DFT results

A nanosheet of VTiO4 (uniaxial strain εyy = -1.5%, y in-plane and ⊥ shortest lattice vector) was studied in GGA-PBEsol, where its unit cell dimension a equals 2.922 angstrom, its unit-cell edge length b equals 4.999 angstrom, its average nearest-neighbour interatomic distance equals 1.929 angstrom, its out-of-plane distance between the outermost atoms equals 1.957 angstrom, its shortest Ti–neighbor distance in the first coordination shell equals 1.951 angstrom and its longest Ti–X distance (X = first-shell neighbor) equals 1.953 angstrom.
Within PET-MAD-S 1.6 (machine-learned potential), rock salt zirconium nitride [Fm-3m] (+2% biaxial strain in (001), no Poisson relaxation) is found to have a lowest zone-center optical phonon frequency (negative if imaginary) of 423.7 cm⁻¹.
CsCl-type lead telluride was studied in GGA-PBEsol (remark: doubtful: it includes the strain energy of another functional's geometry), where its E − E_rocksalt equals 193.0 meV per atom.
β′-ZnAu was studied in revPBE (remark: doubtful: it includes the strain energy of another functional's geometry), where its ΔHf equals -0.23 eV atom⁻¹. Measurements on ZnAu (Pm-3m) find a formation enthalpy of -46.1 kJ/mol (298 K).
ordered Sn0.5Ge0.5O2 [Cmmm] (+2% biaxial strain in (001), no Poisson relaxation) was studied in rigid-ion Morse (force field), where its energy difference ΔE with respect to the unstrained lattice equals 14.29 meV per atom and its average in-plane stress (tensile positive) equals 10.19 GPa.
GeSi2O6 [C2] was studied in PET-OMAD-S (machine-learned potential), where its volume per atom equals 13.1 Å³/atom.
V8CN [P4/mmm] (at 6 GPa) was studied in WC, where its DOS near EF (about ±0.2 eV) equals 1.252 states/eV per atom.
Within r2SCAN+D3(BJ), SiH [P-3m1] (-3% isotropic strain within the (0001) plane) is found to have a unit cell dimension a of 3.745 angstrom, a mass density of 1.565 g/cc, an average nearest-neighbour interatomic distance of 1.486 angstrom, a shortest H–neighbor distance in the first coordination shell of 1.486 angstrom, a longest H–X distance (X = first-shell neighbor) of 1.486 angstrom and a (0001) out-of-plane strain of 2.879 %. When unstrained SiH (P-3m1) is measured, a = 3.83, c = 5.4 Å (diffraction).
Within r2SCAN meta-GGA, InGaAl2O6 [R3] (-2% uniaxial strain along [0001]) is found to have a volume per atom of 9.6 Å³/atom.
2H-tantalum disulfide (at 1.5 GPa) was studied in PBE+rVV10L, where its volume per atom equals 19.2 Å³/atom. Measurements on TaS2 (P63/mmc) at ambient pressure find a volume of 19.18 Å³/atom (diffraction).
GeSi2 [C2/m] (uniaxial strain ∥ [100]: +1.2%) was studied in GFN1-xTB (tight binding), where its calculated band gap equals 0.37 eV.
ordered MnS0.5Se0.5 [P-6m2] (uniaxial strain ∥ [1-100]: -2%) was studied in GGA-PBEsol, where its unit cell dimension a equals 3.461 angstrom, its c-axis length equals 5.954 angstrom, its mass density equals 5.880 g/cc, its average nearest-neighbour interatomic distance equals 2.458 angstrom, its shortest Se–neighbor distance in the first coordination shell equals 2.553 angstrom and its longest Se–X distance (X = first-shell neighbor) equals 2.568 angstrom.
Within GGA-PBE, WV4TaC6 [P-6] (+1.6% isotropic strain within the (0001) plane) is found to have a DOS near EF (about ±0.4 eV) of 0.878 states/eV per atom.
Within GGA-PBE, Li2AgTl [Fm-3m] is found to have a volume per atom of 18.1 Å³/atom.
Within PET-OMat-S+D3(BJ) (machine-learned potential), NaGe3P3 [Pmc21] (-3% biaxial strain in (001), no Poisson relaxation) is found to have an energy difference ΔE with respect to the unstrained lattice of 12.63 meV per atom and an average in-plane stress (tensile positive) of -3.326 GPa.
MnFeNi2 [Imm2] (+1% biaxial strain in the (001) plane) was studied in GGA-PBEsol, where its unit cell dimension a equals 3.521 angstrom, its unit-cell edge length b equals 3.522 angstrom, its c-axis length equals 6.920 angstrom, its mass density equals 8.830 g/cc, its average nearest-neighbour interatomic distance equals 2.449 angstrom and its shortest Mn–neighbor distance in the first coordination shell equals 2.442 angstrom.
ScInSiGeO7 [P1] (+2.4% biaxial strain in the (001) plane) was studied in GGA-PBEsol, where its volume per atom equals 12.5 Å³/atom.
lithium manganese(III) oxide [P-1] (-1.5% isotropic strain within the (001) plane) was studied in GGA-PBE, where its volume per atom equals 9.2 Å³/atom. Experiment gives unstrained LiMnO2 (Pmmn) a volume of 9.23 Å³/atom (diffraction).
Within LDA (VWN), WCeSr2S6 [P4/mmm] (remark: doubtful) is found to have a max. atomic spin moment ms of 0.000 μB.
Within GFN1-xTB (tight binding), ordered Sn0.125Si0.375Ge0.5 [P3m1] (+1.2% isotropic strain within the (0001) plane) is found to have an energy difference ΔE with respect to the unstrained lattice of 3.050 meV per atom and an average in-plane stress (tensile positive) of 1.644 GPa.
Within MS2, delta′-niobium nitride is found to have a volume per atom of 10.8 Å³/atom. Experimentally, it has a volume of 10.55 Å³/atom (diffraction).
Within GGA-PBEsol, CdPbRb2Cl6 [P4/mmm] (remark: without LO-TO splitting) is found to have a highest optical phonon frequency at Γ of 266 cm⁻¹.
Within revTPSS, NbTiCa2O6 [P4/mmm] (remark: doubtful: it includes the strain energy of another functional's geometry) is found to have a ΔHf of -2.87 eV atom⁻¹.
Ti2ZrPb3O9 [Cmm2] was studied in SevenNet-0 (machine-learned potential), where its B0 equals 64 GPa.